Simulation summary

1. OsRu3 (space group Imm2): PW91 N(E) within ~0.4 eV of EF 0.797 states/eV per atom
2. AgF6Na5 (space group P2/m), neutral F monovacancy (site 3 of 4), 24-atom simulation cell, with respect to the elemental phases: WC (remark: doubtful: it includes the strain energy of another functional's geometry) defect formation enthalpy ΔHf 6.18 eV
3. Ta2ZnS4 (space group P-3m1), Cd substituting for Zn, 1 in 4: MS2 (remark: doubtful: it includes the strain energy of another functional's geometry) substitution energy E_sub 0.67 eV
4. Co2ZrSi2 (space group I4/mmm), Hf substituting for Zr, 1 in 5: r2SCAN meta-GGA N(E) within ~0.4 eV of EF 0.486 states/eV per atom
5. BaGeIn2Si (space group I4mm), (100) facet, 9.2 Å thick layer: DFT (PBEsol) work function φ 3.70 eV
6. HLi4N (space group I4_1/a): vdW-DF2 atomic volume 10.2 Å^3/atom; vs experimental value: volume 9.79 Å³/atom (293 K, diffraction)
7. CsCl-type ITl (space group Pm-3m), (110) facet, 14.9 Å thick layer: SCAN theoretical E_gap 2.06 eV; vs experimental value: bulk ITl (Cmcm): band gap 2.8 eV
8. rutile GeO2 (space group P42/mnm), (100) surface, 8.8 Å film: HSE06@PBE theoretical minimum vertical band gap 4.152 eV; vs experimental value: bulk GeO2 (rutile, P42/mnm): band gap 4.6 eV
9. α-GeSe, isolated sheet, thickness 1 layer: r2SCAN meta-GGA EA 3.31 eV; vs experimental value: GeSe (Pnma): electron affinity 4.27 eV (ionisation energy less the band gap)
10. AlGa3In2O12Y2 (space group R3): DFT (PBEsol) harmonic mean of the directional hole effective masses 1.900 m₀, enthalpy of mixing ΔH_mix from the R3 end members YInGa2O6 and YInAl2O6 -0.051 meV atom⁻¹
11. Heusler Ag2InLi, substitutional Mn on the Li site, sublattice concentration 1/8: DFT (PBEsol) a 6.480 Å, average distance from the dopant site to its 8 nearest neighbors 2.808 Å, volume change per atom 0.155 %
12. CaLiSn (space group P-6m2), substitutional Cd on the Li site (3-fold site), sublattice concentration 1/12: r2SCAN meta-GGA substitution energy E_sub -0.17 eV
13. Ni, (111) film, about 10 Å thick, with Au for the outermost Ni: DFT (PBE) work function φ 5.02 eV
14. rhombohedral Bi (space group R-3m), (10-11) facet, 14.8 Å thick layer: DFT (PBEsol) γ_surf 0.36 J m-2; vs experimental value: Bi (phase not stated): mean surface energy 0.501 J/m² (509 to 518 K)
15. OSTh (space group P4/nmm), (100) facet, 9.8 Å thick layer: DFT (PBEsol) theoretical minimum vertical band gap 1.729 eV; vs experimental value: bulk OSTh (P4/nmm): band gap 2.22 eV (single crystal, single-crystal optical absorption)
16. NbP (space group I41md), (110) surface, 10.6 Å film: PET-OMat-S (machine-learned potential) γ_surf 2.14 J m-2
17. ReSi4Ta (space group C2/m), (110) facet, 9.0 Å thick layer: DFT (PBE) work function φ 4.86 eV
18. N4NaScZn4 (space group P2/m): DFT (PBEsol) wavenumber of the lowest-lying optical phonon at the Brillouin zone centre (negative if imaginary) -78.50 cm⁻¹
19. In, (001)-oriented film, ≈7 Å thick, In → Sb substitution at the outermost In sites: DFT (PBE) nearest-neighbor distance averaged over all atoms 3.330 Å, z_max − z_min of the atomic positions 4.650 Å, substituent–host NN distance in the slab 3.330 Å
20. wurtzite AlN (space group P6_3mc), (10-10) facet, 13.5 Å thick layer: PBE+D4 IP 5.60 eV; vs experimental value: AlN (P63mc): ionisation energy 9.5 eV (air-exposed epitaxial film, unchanged after sputter and anneal, synchrotron ARUPS)
21. α-GeTe, (11-20) facet, 4.2 Å thick layer: DFT (PBE) γ_surf 0.17 J m-2
22. hexagonal Li3P, substitutional Si on the P site, sublattice concentration 1/6: r2SCAN meta-GGA (remark: doubtful) substitution energy E_sub 2.99 eV
23. PdNiSi4 (space group R-3m), (11-20) surface, 3.9 Å film: DFT (PBEsol) work function φ 4.49 eV
24. AlGaIn2O6 (space group Cm): SCAN (remark: doubtful: it includes the strain energy of another functional's geometry) formation energy -2.29 eV atom⁻¹
25. MoO3-II, isolated sheet, 3 monolayers: r²SCAN+rVV10 nearest-neighbor distance averaged over all atoms 1.755 Å, z_max − z_min of the atomic positions 20.05 Å, mean spacing of neighbouring layers 6.911 Å
26. BiSbOS2, sheet: SCAN (remark: doubtful: it includes the strain energy of another functional's geometry) formation energy -0.57 eV atom⁻¹
27. Br3Cs2I3Sn (space group Fmm2): PBE0 theoretical E_gap 1.90 eV; vs experimental value: Br3Cs2I3Sn (cubic, Fm-3m): band gap 1.43 eV
28. MoPt2-type Pt2V, (001) facet, 8.4 Å thick layer: DFT (PBE) nearest-neighbor distance averaged over all atoms 2.690 Å, film thickness (nucleus to nucleus) 6.847 Å, smallest interatomic separation 2.689 Å
29. Ge2SSe, neutral Se monovacancy in a sheet, 32-atom supercell: DFT (PBEsol) z_max − z_min of the atomic positions 2.538 Å, avg. 1NN radial relaxation around the defect (+ outward, − inward) -0.416 Å, maximum host-atom displacement Δr_max 0.621 Å
30. HgZnSe2 (space group P63mc), (10-10) surface, 3.6 Å film: DFT (PBEsol) nearest-neighbor distance averaged over all atoms 2.425 Å, film thickness (nucleus to nucleus) 2.678 Å, smallest interatomic separation 2.369 Å
31. MoN2Ti (space group P-3m1), substitutional Nb on the Ti site, sublattice concentration 1/9: DFT (PBEsol) a 2.836 Å, lattice parameter c 5.557 Å, average distance from the dopant site to its 6 nearest neighbors 2.150 Å, volume change per atom 0.710 %
32. C5Si4Ta (space group P3m1), neutral Si self-interstitial, 40-atom supercell: DFT (PBE) N(E) within ~0.4 eV of EF 0.199 states/eV per atom